First-principles data

Al2In2BP5 (Cm), (010) surface, 3.8 Å film by LDA => ionization potential 5.83 eV
yttrium scandium aluminum nitride YSc2AlN4 (No. 12), zirconium substituting for scandium, (100) biaxial strain ε = +1% ({0001} in hexagonal indices), 25% Zr substitution by GGA-PBEsol => theoretical largest gap near E_F 0.287 eV, theoretical energy of the lowest unoccupied state relative to the highest occupied state 0.000 eV
(110) B3 AlSb surface, thickness t = 17.6 Å by r²SCAN => ionization potential 5.07 eV; vs experimental value: ionisation energy = 5.22 eV ((110) face)
(11-20) ordered Hg0.5Zn0.5Te surface (No. 160), thickness t = 6.7 Å by PBE+D3 => electron affinity 3.91 eV
rhombohedral Bi (R-3m), (11-20) surface, 13.7 Å film by optB88-vdW => theoretical bandgap energy 0.00 eV; vs experimental value: bulk Bi (R-3m): smallest direct gap = 0.01 eV (semimetal, gap at L point, approximate)
potassium copper sulfide KCu3S2 (No. 12), (100) surface, thickness t = 13.2 Å by GGA-PBEsol => ionization potential 3.41 eV
(100) AsGa3P2 surface (No. 119), thickness t = 5.8 Å by GGA-PBEsol => theoretical bandgap energy 0.17 eV
Fe4Ni intermetallic (No. 12) by GGA-PBE => E_f 0.01 eV per atom